DFT results

Calculations on Ta4CuAgGa2 [Pm] with HSE06 yield a formation energy per atom of -0.1 eV per atom.
With mTASK, we obtain for BaZnGe2O6 [R-3] a calculated energy gap of 5.3 eV.
With r2SCAN, we obtain for In4PN2Sb [I-4] a calculated energy gap of 0.0 eV.
Calculations on 6R-TaSe2 [R3m] (+0.5% uniaxial strain along [11-20]) with HSE06+D3(BJ) yield an electronic density of states near the Fermi level (within about 0.2 eV) of 0.437 states/eV per atom, a strain energy of 0.248 meV per atom and a uniaxial stress (tension positive) of 0.833 GPa.
Calculations on BaCa2Sn [Cmcm] (under biaxial strain of +0.8% in the (001) plane) with AM05 yield an atomic volume of 39 Å^3/atom.
Calculations on MgCu2SiS4 [I-42m] with PBEsol yield a B0 of 84 GPa.
With PBEsol, we obtain for Hf4CrC2N3 [I4mm] (remark: not the ground state) an electronic density of states near the Fermi level (within about 0.2 eV) of 0.386 states/eV per atom, a spin polarization P close to the Fermi level of 33.02 % and a maximum local spin moment of 1.914 Bohr magnetons.
Experiment gives Ba3SrTa2O9 (P63/m) a volume of 16.35 Å³/atom (diffraction). With r2SCAN, we obtain for Ba3SrTa2O9 [P6_3/m] an atomic volume of 17 Å^3/atom.
With MACE-MPA-0 (machine-learned potential), we obtain for FeAl [R-3m] (remark: not the ground state) a ΔE (vs. Pnma phase) of 99.92 meV per atom.
Calculations on Nb15V [Cmmm] with r2SCAN yield a calculated energy gap of 0.0 eV.
With rVV10, we obtain for ErSeI [Pmmn] (under biaxial strain of +1% in the (001) plane) (remark: not the ground state) an atomic volume of 35 Å^3/atom.
With HSE06+D3(BJ), we obtain for C14H4Te12 [P-1] (remark: doubtful: it includes the strain energy of another functional's geometry) a formation energy per atom of 0.7 eV per atom.
Calculations on Tl2VSCl5 [I4mm] (under biaxial strain of +1% in the (001) plane) with PBEsol yield a strain energy of 0.286 meV per atom and a mean in-plane normal stress in the tension-positive convention of 0.239 GPa.
With MS-B86bl, we obtain for PtCo3Al4 [P4/mmm] a calculated energy gap of 0.0 eV.
With rVV10, we obtain for C22H12Se4 [P-1] a B0 of 16 GPa.
With PBEsol, we obtain for Pb2Sn2MgSe5 [R3m] (at the lattice parameters of Pb2Sn2MgS5) an electronic density of states near the Fermi level (within about 0.2 eV) of 0.057 states/eV per atom.